crystal, symmetry, case, theory, remark, result, observed
YAlSi2O7, C2/m, -, DFT (PBE), -, formation energy per atom -3.05 eV per atom, -
4H-SiC, P63mc, -0.8% biaxial strain in the (0001) plane, DFT (PBE), -, elastic strain energy 2.526 meV atom⁻¹; mean in-plane normal stress in the tension-positive convention -4.812 GPa, -
VWN₂, P3m1, -, DFT (PBEsol), -, net magnetization 0.13 μB per atom, -
LiNbO3-type magnesium metasilicate, -, "+3% strain along the [0001] axis, no transverse cell relaxation", DFT (PBE), -, elastic strain energy 8.045 meV atom⁻¹; axial stress under uniaxial loading (tensile positive) 10.12 GPa, -
ScBP₂, P3̄m1, -, DFT (r2SCAN), -, a-axis lattice constant 3.295 angstrom; c 12.87 angstrom; density 3.230 g/cm³; average nearest-neighbor distance ⟨d_NN⟩ 2.255 angstrom; distance from boron to the closest atom in its first coordination shell 1.998 angstrom; maximum first-shell bond length around boron 1.998 angstrom, -
Hf₂ZrO₆, P3̄m1, P = 5 GPa, DFT (PBE), -, reciprocal of the direction-averaged inverse hole effective mass 0.717 m_0, -
cubic lead titanate, Pm3̄m, optimization started from an orthorhombic Pmmm cell, MS2, -, structural energy difference relative to the Pm3̄m form 0.00 meV atom⁻¹, -
SnCSi₂O₈, P3, -, DFT (PBE), -, density 2.849 g/cm³; average nearest-neighbor distance ⟨d_NN⟩ 1.549 angstrom; a-axis lattice constant 4.954 angstrom; c 8.634 angstrom; mean distance d_avg of the 4 nearest atoms from the Sn site 1.980 angstrom, -
TaSi₇C₈, R3m, -, PET-OMat-S (machine-learned potential), without LO-TO splitting, ω_max(Γ) 883 cm-1, -
LiSbTe₂, R3̄m, "-3% biaxial strain parallel to (0001), zero out-of-plane strain", PET-OMAD-S (machine-learned potential), -, elastic strain energy 13.36 meV atom⁻¹; mean in-plane normal stress in the tension-positive convention -2.682 GPa, -
W₅Mo, Cmmm, -, MACE-MPA-0 (machine-learned potential), -, cell volume per atom 16.0 Å³ per atom, -
Pt₃TeSe₅, P3m1, -, rev-vdW-DF2, -, cell volume per atom 21.3 Å³ per atom, -
HfSn₂SiO₈, Cmmm, (001) in-plane biaxial strain of +3%, DFT (PBEsol), -, a-axis lattice constant 6.725 angstrom; b-axis length 6.784 angstrom; c 6.076 angstrom; density 6.853 g/cm³; average nearest-neighbor distance ⟨d_NN⟩ 1.936 angstrom; distance from tin to the closest atom in its first coordination shell 2.054 angstrom, -
Ru₄GeSi₃, R3, -, PET-OMat-S (machine-learned potential), -, polycrystalline shear modulus in the Voigt-Reuss-Hill approximation 83.02 GPa; polycrystalline Young's modulus (Hill) 217.0 GPa; C11 321.2 GPa; C12 133.3 GPa; C13 109.8 GPa; C33 335.4 GPa, -
anatase titanium dioxide, -, (001) in-plane biaxial strain of -1%, r2SCAN+D3(BJ), -, elastic strain energy 2.190 meV atom⁻¹; mean in-plane normal stress in the tension-positive convention -3.054 GPa, -
Si₂GeO₆, C2, -, GW (G0W0 from PBE), -, calculated electronic band gap 7.94 eV, -
Ca6MnFe3O12, C2, -, PBE+U, -, formation energy per atom -2.60 eV per atom, -
Pb₂ZrTiO₆ (PZT 50/50), Amm2, "ε_[100] = +2%, uniaxial", DFT (r2SCAN), -, calculated electronic band gap 2.58 eV, -
CeN2, Fm-3m, at 6 GPa, DFT (PBE), -, average DOS within approximately ±0.2 eV of the Fermi level 0.886 states/eV per atom; average band velocity magnitude at E_F 3.333 10⁵ m/s, -
wurtzite CdS, P63mc, -, PBE+D4, -, reciprocal of the direction-averaged inverse hole effective mass 0.339 m_0, hole mass = 0.8 m_e (wurtzite)
Na2Sr6BiSbO12, R-3, -, hybrid DFT (HSE06), -, calculated minimum vertical band gap 3.653 eV, -
ZnBi₂Te₄, R3̄m, -, rev-vdW-DF2, -, density 7.491 g/cm³; average nearest-neighbor distance ⟨d_NN⟩ 3.002 angstrom; a-axis lattice constant 4.329 angstrom; c 40.72 angstrom; mean distance d_avg of the 6 nearest atoms from the Zn site 2.922 angstrom, -
MoAl, Cmmm, "ε_[100] = +1.5%, uniaxial", DFT (r2SCAN), -, average DOS within approximately ±0.2 eV of the Fermi level 0.550 states/eV per atom; axial stress under uniaxial loading (tensile positive) 2.853 GPa, -
MnFePtNi, Pmmm, "ε_[100] = +1.5%, uniaxial", PET-OMat-S (machine-learned potential), -, cell volume per atom 12.9 Å³ per atom, -
GaAlP2, P3m1, -, DFT-LDA, -, cell volume per atom 19.9 Å³ per atom, -
Si₂CO₆, C222, P = 2.5 GPa, AM05, doubtful, reciprocal of the direction-averaged inverse hole effective mass 2.215 m_0, -
TiGeO₄, Cmmm, (001) in-plane biaxial strain of -0.8%, PET-OMat-S+D3(BJ) (machine-learned potential), -, cell volume per atom 10.0 Å³ per atom, -
cubic perovskite lanthanum aluminate, -, -, DFT (PBE), -, calculated electronic band gap 3.55 eV, "LaAlO3 (R-3c): band gap = 5.6 eV (single crystal, optical measurement)"
CoNi₂Cu₂, R3m, P = 5 GPa, DFT (PBEsol), -, average DOS within approximately ±0.2 eV of the Fermi level 0.934 states/eV per atom; spin polarisation in the vicinity of the Fermi level -51.53 %; maximum atom-resolved spin moment 1.594 μ_B, -
In3BP4, P-43m, -, PET-OMat-S (machine-learned potential), -, cell volume per atom 21.9 Å³ per atom, -
YRh₂Si₂, I4/mmm, -, PET-MAD-S 1.6 (machine-learned potential), without LO-TO splitting, ω_max(Γ) 434 cm-1, -
SiGe₃C₄, P4̄3m, -, DFT (PBEsol), -, a-axis lattice constant 4.511 angstrom; density 5.319 g/cm³; average nearest-neighbor distance ⟨d_NN⟩ 1.927 angstrom; distance from carbon to the closest atom in its first coordination shell 1.900 angstrom; maximum first-shell bond length around carbon 1.972 angstrom, -